DFT results

W2Nb2Si3Ge in Pmm2
functional: GGA-PBEsol
formation enthalpy: -0.2 eV/atom

HfSe2 in P63/mmc
functional: PBE+D3(BJ)
remark: doubtful
DOS within ~0.2 eV of E_F: 0.153 states/eV per atom

WSSe, two-dimensional crystal, +2% uniaxial strain in its plane, at right angles to a shortest lattice vector
functional: GGA-PBEsol
unit-cell parameter a: 3.198 angstrom
unit cell dimension b: 5.661 angstrom
mean nearest-neighbor separation: 2.444 angstrom
thickness t measured between outermost atomic centres: 3.359 angstrom
distance from selenium to the closest atom in its first coordination shell: 2.522 angstrom
distance from selenium to the furthest atom in its first coordination sphere: 2.544 angstrom

Ti2ZrO6 in C2
functional: rigid-ion Morse (force field)
remark: doubtful
volume: 22 Å³/atom

B2 nickel monoaluminide
functional: PET-MAD-S 1.6 (machine-learned potential)
B_0: 144 GPa
experimental value: bulk modulus = 166 GPa

CuBa2S3 in P-6, at 1.5 GPa
functional: GGA-PBE
volume: 34 Å³/atom

AlIn2As2Sb in Imm2, +2.4% biaxial strain in the (010) plane
functional: GGA-PBE
volume: 31 Å³/atom

PbZr2SiO8 in I-4m2, +2.4% uniaxial strain along [001], other dimensions held
functional: vdW-DF-cx
calculated E_g (direct): 2.007 eV

ordered Sn0.125Ge0.125Si0.75 in P-42m, at 1 GPa
functional: PBE0@PBE
calculated electronic band gap: 1.2 eV

Co9MoTa2 in R3m
functional: LDA
volume: 11 Å³/atom

Sn2ZnMgO6 in R3, +1.5% biaxial strain in the (0001) plane, other dimensions held
functional: GGA-PBEsol
conduction-band effective mass: 0.22 m_0

PbGeO2 in Cm, at 8 GPa
functional: LDA
conduction-band effective mass: 0.37 m_0

CdHf2 in I4/mmm
functional: TPSS
formation enthalpy: -0.1 eV/atom

nitratine (NaNO3) in R-3c, at 8 GPa
functional: HSE06@PBE
calculated electronic band gap: 5.4 eV

BiLiMg in P4/nmm
functional: HSE06
calculated electronic band gap: 0.0 eV
experimental value: BiLiMg (antifluorite type, F-43m): band gap = 0.4 eV

CsCl-type RuZr
functional: SevenNet-0 (machine-learned potential)
volume: 18 Å³/atom
experimental value: volume = 17.16 Å³/atom (diffraction)

ordered Mg0.375Zn0.625O in P3m1, +1% uniaxial strain along [1-100]
functional: GGA-PBE
volume: 12 Å³/atom

AlRu2Nb in P4/mmm, +6.75% shear strain between [110] and [001]
functional: PET-OMAD-S (machine-learned potential)
remark: without LO-TO splitting
highest-frequency Γ mode without LO–TO splitting: 386 1/cm

orthorhombic barium fluoride
functional: vdW-DF
lowest zone-centre optic mode frequency (negative when imaginary): 44.04 1/cm

Sn2GeTe3 in P-3m1, +2% biaxial strain in the (0001) plane
functional: GGA-PBEsol
volume: 30 Å³/atom

Al2AsN in P4/mmm, -1.5% uniaxial strain along [100]
functional: PET-MAD-S 1.6 (machine-learned potential)
remark: without LO-TO splitting
highest-frequency Γ mode without LO–TO splitting: 505 1/cm

CdZnSSe in R3m, +0.5% biaxial strain in the (0001) plane
functional: HSE06@PBE
calculated electronic band gap: 1.5 eV
experimental value: Cd0.5Zn0.5S0.5Se0.5 (wurtzite, P63mc): band gap = 2.43 eV (film, 300 K, optical transmission)

Na3As (sodium arsenide) in P6_3/mmc
functional: LDA
calculated E_g (direct): 0.211 eV

ordered WGe0.5Si1.5 in P2/m, +2.25% shear strain between [001] and [010]
functional: PET-OMat-S (machine-learned potential)
elastic strain energy: 2.522 meV per atom
σ_shear: 2.554 GPa

Bi3Sr2K5 in I4/mmm, on the lattice of Rb5Sr2Bi3
functional: HSE06
calculated E_g (direct): 0.251 eV

WTa in Cmmm, -1.5% uniaxial strain along [010]
functional: PBEsol+SOC
DOS within ~0.2 eV of E_F: 0.766 states/eV per atom
mean carrier speed at the Fermi energy: 6.161 10⁵ m/s

RuFe in Cmmm, at 12 GPa
functional: PET-OMat-S (machine-learned potential)
volume: 12 Å³/atom

ordered Al1.5In0.5O3 in Pc
functional: SevenNet-0+D3(BJ) (machine-learned potential)
volume: 9 Å³/atom

InCuH2O2 in P-4m2, at 2 GPa
functional: PET-MAD-S 1.6 (machine-learned potential)
volume: 11 Å³/atom

Fe2ScLiO4 in P4/mmm
functional: GGA-PBE
volume: 10 Å³/atom

Hg3Cd2ZnS3Te3 in Cm, -0.5% biaxial strain in the (001) plane
functional: GGA-PBEsol
elastic strain energy: 0.359 meV per atom
half-trace of the in-plane stress tensor (compression negative): -0.422 GPa

Al2Ir in Fm-3m
functional: WC
lowest zone-centre optic mode frequency (negative when imaginary): 245.2 1/cm